First-principles data

Formula, Space group, System, Theory, Remark, Result, experimental value
CoCuNi, P3m1, -, PBEsol, -, "mean density of states in a window of roughly ±0.2 eV centred on E_F 1.059 states/eV per atom; average electron speed at the Fermi level 3.004 10⁵ m/s; spin polarisation in the vicinity of the Fermi level -67.24 %; largest atomic spin magnetic moment 1.570 μ_B; magnetocrystalline anisotropy per atom (positive favours an easy axis over an easy plane) 0.032 meV/atom; volumetric magnetocrystalline anisotropy K_mc (positive for easy axis, negative for easy plane) 0.476 MJ/m³", -
CoCu8, I4/mmm, -, OFR2, -, total magnetic moment per atom 0.18 Bohr magnetons per atom, -
Be2Cd3STe4, Cm, -, PBEsol, -, G_H 21.56 GPa; Young's modulus (Voigt–Reuss–Hill average) 56.55 GPa; isotropic Poisson ratio (VRH) 0.312; v_L (polycrystal) 3.761 km s⁻¹; transverse sound velocity v_t of the polycrystalline aggregate 1.968 km s⁻¹, -
BeCdO4Si, I-4, cell parameters taken from BeCdGeO4, DD-RSH-CAM, -, calculated minimum direct energy gap 6.644 eV, -
ordered As2S1.5Te1.5, -, "2D form, in-plane strain: -3%, biaxial", PBEsol, -, mean nearest-neighbour distance 2.521 Å; thickness between the outermost atoms 7.193 Å; shortest As nearest-neighbour distance 2.333 Å; maximum first-shell As–neighbour separation r_max 3.355 Å, -
MgHg5S6, C222, -, PET-MAD-S 1.6 (machine-learned potential), without LO-TO splitting, highest Γ-point phonon frequency 337 cm⁻¹, -
PSbSr3, Pmmn, -, PBEsol, -, calculated band gap 0.74 eV, -
BaV4O6, P4/mmm, -, LDA, -, mean density of states in a window of roughly ±0.4 eV centred on E_F 0.428 states/eV per atom, -
CsF6KTe, P312, -, HSE06, -, V/N 24.3 Å³/atom, -
CoNi9Pt2, P-3m1, -, PBEsol, -, a 5.038 Å; c-axis length 6.159 Å; density ρ 11.99 g/cm³; mean nearest-neighbour distance 2.480 Å; shortest Co nearest-neighbour distance 2.465 Å; maximum first-shell Co–neighbour separation r_max 2.519 Å, -
PuSe, Pm-3m, -, vdW-DF-cx+SOC, -, total magnetic moment per atom 2.75 Bohr magnetons per atom, -
MnNiTe2O8, P-3m1, on the lattice of MnNiSe2O8, MS2, "doubtful: the run may have ended in a false, metastable or unconverged electronic or spin state", total magnetic moment per atom 0.23 Bohr magnetons per atom, -
CsF6LiZr, P312, "(0001) biaxial strain, ε = -1.5%", SG4, -, hole effective mass (harmonic mean over directions) 2.556 mₑ, -
KTlInTiCl6, R3, +2% biaxial strain in the (11-20) plane, MACE-MPA-0 (machine-learned potential), -, strain energy E_s 1.488 meV/atom; average in-plane stress (σ_xx + σ_yy)/2 (tensile > 0) 0.367 GPa, -
TaNiCo2, P4/mmm, -, SOGGA11, -, local orbital moment on the most magnetic species 0.016 μ_B, -
C22H12N2O2S, P-1, P = 1.5 GPa, rVV10, -, maximum first-shell H–neighbour separation r_max 1.090 Å; volumetric change -7.735 %, -
Rb3AlF6, I4/m, -, rev-vdW-DF2, doubtful: it includes the strain energy of another functional's geometry, formation energy per atom -3.25 eV atom⁻¹, -
CrRh12Zn3, P4/mmm, -, PBEsol, -, compression modulus 249 GPa, -
Ge2Ni4Si2Ti3, Immm, "(001) biaxial strain, ε = +1%", r²SCAN, -, V/N 13.4 Å³/atom, -
AgCu4In3, P3m1, -, SCAN+rVV10, doubtful: it includes the strain energy of another functional's geometry, formation energy per atom 0.22 eV atom⁻¹, -
Li2CdGeS3Se, Cm, -, HSE06, -, V/N 22.0 Å³/atom, -
ScHOSe, P21/m, -, PBEsol, -, compression modulus 78 GPa, -
K2SrTa2O7, I4/mmm, -3% uniaxial strain along [110], PBEsol, -, V/N 14.1 Å³/atom, unstrained K2SrTa2O7 (I4/mmm): volume 14.42 Å³/atom (diffraction)
C28H24N2O4S4, P-1, P = 1.5 GPa, HSE06+D3(BJ), doubtful: the cell isn't fully relaxed, calculated minimum direct energy gap 1.911 eV, -
MnNiZn6, Fm-3m, -, MACE-MPA-0 (machine-learned potential), not the ground state, v_L (polycrystal) 4.507 km s⁻¹; transverse sound velocity v_t of the polycrystalline aggregate 2.345 km s⁻¹; Debye temperature from elastic constants 327.4 K, -
ordered PuAs0.75P0.25, Pm-3m, "(001) biaxial strain, ε = +1.5%", HISS, "doubtful: the cells may be in different spin or electronic states, so their differences needn't come from the stated change", total magnetic moment per atom 2.49 Bohr magnetons per atom, -
Ge3Hf2Ru2Si, Amm2, cell parameters taken from Hf2Ni2SiGe3, LDA, -, calculated band gap 0.00 eV, -
Co4Ni5Pt, C2/m, -, PBEsol, -, density ρ 11.01 g/cm³; mean nearest-neighbour distance 2.438 Å; a 12.76 Å; b-axis lattice constant 3.482 Å; c-axis length 4.999 Å; β (conventional cell) 100.3 °, -
Co3Nb2Ru, R-3m, -, r²SCAN, -, reflectance (589 nm) 65.75 %; refractive index at a wavelength of 589 nm 2.882; refractive index at a wavelength of 193 nm 1.077; absorption index k at 193 nm 2.635, -
BeCdHgS3, P3m1, -, PBEsol, without LO-TO splitting, highest Γ-point phonon frequency 599 cm⁻¹, -
BaFeO6SrY, F-43m, -, PBEsol+DMFT, -, calculated band gap 1.70 eV, -
NbSSe2Te3Zr2, Cm, -, optB88-vdW, -, formation energy per atom -1.07 eV atom⁻¹, -